Computed values

Within DFT (r2SCAN), the Pt5 Ti3 (110) surface [P4/mmm] (11.7 Å thick film) is found to have a density of states N(E) averaged over approximately EF ± 0.2 eV of 0.641 states/eV per atom.
Within DFT (PBEsol), the C40 chromium disilicide (0001) surface (12.6 Å thick film) is found to have a γ_surf of 2.2 J/m².
Within DFT (PBEsol), Cu2 Mn1 Ti6 V6 [Fmmm] is found to have a formation enthalpy of -0.1 eV/atom.
Within SOGGA11, Al1 C3 Nb2 Zr1 [Cm] is found to have a formation enthalpy of -0.6 eV/atom.
Mo4 Nb2 Ta1 W1 [P2/m] was studied in DFT (r2SCAN), where its mean interatomic distance between niobium and its 8 nearest neighbouring atoms equals 2.774 Å and its mean interatomic distance between tungsten and its 8 nearest neighbouring atoms equals 2.760 Å.
the Pt1 U1 (11-20) surface [R-3m] (8.5 Å thick film) was studied in DFT (PBEsol), where its density of states N(E) averaged over approximately EF ± 0.2 eV equals 2.401 states/eV per atom, its spin polarization near EF equals 30.35 % and its highest spin magnetic moment among all atomic sites equals 1.750 μB.
the Ga5 La4 Y1 (110) surface [P4/mmm] (5.2 Å thick film) was studied in r2SCAN+SOC (remark: doubtful), where its density of states N(E) averaged over approximately EF ± 0.2 eV equals 0.662 states/eV per atom.
Within DFT (r2SCAN), a neutral vacancy on the cadmium sublattice (V_Cd) (site 1 of 2) in CdO (cadmium oxide) [Pmmn] (supercell size: 24 atoms) is found to have a net spin magnetization integrated over the cell of 2 μB and a highest spin magnetic moment among all atomic sites of 0.666 μB.
The (110) surface of NbW2Mo [F-43m] (4.5 Å film) was studied in TASK, where its computed electronic band gap equals 0.0 eV.
Within hybrid DFT (HSE06), the Mg1 Pb3 S2 Se2 (10-10) surface [R-3m] (4.7 Å thick film) is found to have a computed minimum direct band gap of 2.271 eV.
Cr1 Ga1 O6 V2 [R3] was studied in DFT (r2SCAN), where its highest spin magnetic moment among all atomic sites equals 2.441 μB.
B4 Re1 U1 [Cmmm] was studied in MS1, where its computed electronic band gap equals 0.0 eV.
Within DFT (r2SCAN), BeO (beryllium oxide) [P4_2/mnm] is found to have an average volume per atom of 7 Å3/atom. In experiments on it, the volume is 6.97 Å³/atom (diffraction).
The (110) surface of Ta3Mo4Cr [P4/mmm] (6.7 Å film) was studied in HSEsol (remark: doubtful: it includes the strain energy of another functional's geometry), where its γ_surf equals 3.4 J/m².
the La1 Ni1 P2 Rh1 (100) surface [P4/nmm] (6.1 Å thick film) was studied in r2SCAN+rVV10, where its γ_surf equals 1.4 J/m².
Within DFT (LDA), a neutral vacancy on the cadmium sublattice (V_Cd) (site 3 of 5) in Cd5 Pb1 S3 Se3 [Cm] (36-atom simulation cell, with respect to the elemental phases) (remark: doubtful: it includes the strain energy of another functional's geometry) is found to have an E_form of 2.9 eV.